DFT-LDA predicts that AgAsO3 (space group C2/m) has a mean atomic volume of 11.9 Å^3/atom. Measurements on AgAsO3 (Pca21) find a volume of 13.57 Å³/atom (diffraction).
HSE gives Al1 B1 Cu2 Se4 (space group I-4, #82) (uniaxial ε_[001] = +3%, ε⊥ = 0) a calculated energy band gap of 2.48 eV.
PET-OMAD-S+D3(BJ) (machine-learned potential) predicts that montroydite (HgO) (space group Pnma, #62) (shear strain of +1.12% between the [100] and [001] directions) has a lowest zone-center optical phonon frequency (negative if imaginary) of 39.50 1/cm.
TM predicts that Ni1 Si2 (space group Pnnm, #58) has a density of electronic states g(E) within roughly 0.2 eV on either side of the Fermi level of 0.283 states/eV per atom.
HSE predicts that Al1 Ga1 Ni1 Zn1 (space group P4mm, #99) has an E_form of -0.20 eV atom⁻¹.
PET-OMat-S (machine-learned potential) gives F1 I3 Rb2 V1 (space group Immm, #71) (remark: without LO-TO splitting) a highest-frequency Γ mode without LO–TO splitting of 310 1/cm.
r²SCAN gives CuAgZnGeS4 (space group I-4) (+2.25% shear strain between [110] and [001]) a ΔE vs. the undeformed cell of 1.147 meV/atom and a τ of 0.825 GPa.
GGA-PBEsol gives Al1 Cu1 Ni1 Zr1 (space group P-6m2, #187) a lowest zone-center optical phonon frequency (negative if imaginary) of 123.4 1/cm, a basal-plane ρe-ph at room temperature of 37.76 micro-ohm cm, a c-axis ρe-ph at room temperature of 108.0 micro-ohm cm, an electron-phonon mass enhancement parameter λ of 0.457 and an electron MFP at room temperature of 3.875 nm.
HSE predicts that Co3 Mn1 Ni3 Pt3 W2 (space group P-1, #2) has a density of electronic states g(E) within roughly 0.4 eV on either side of the Fermi level of 0.439 states/eV per atom, a degree of spin polarisation around EF of 30.62 % and a highest spin moment of any atom of 4.191 Bohr magnetons.
PET-OMat-S (machine-learned potential) predicts that Al1 B2 Ga1 In2 P6 (space group P1, #1) has a bulk modulus of 87 GPa.
GGA-PBEsol gives CsCu2BiCl6 (space group R-3) (-3% uniaxial strain along [0001]) (remark: without LO-TO splitting) a highest-frequency Γ mode without LO–TO splitting of 281 1/cm.
r²SCAN gives Ca2VO3 (space group Immm) (+1.6% uniaxial strain along [010], other dimensions held) a magnetic moment per atom of 0.00 μ_B/atom.
GGA-PBEsol predicts that C5 N1 V3 Zr3 (space group P4/mmm, #123) has an E_form of -0.63 eV atom⁻¹.
HSE12s gives Al1 Lu3 (space group Pm-3m, #221) (in the unit cell of La3Al) a density of electronic states g(E) within roughly 0.2 eV on either side of the Fermi level of 0.838 states/eV per atom and a mean magnitude of the group velocity on the Fermi surface of 4.696 10⁵ m/s.
optB88-vdW+SOC gives Al2 B4 Cr3 Mn1 (space group Cm, #8) a density of electronic states g(E) within roughly 0.4 eV on either side of the Fermi level of 0.441 states/eV per atom.
r²SCAN gives B2 Rh3 Sc1 (space group P6/mmm, #191) a mean atomic volume of 12.5 Å^3/atom.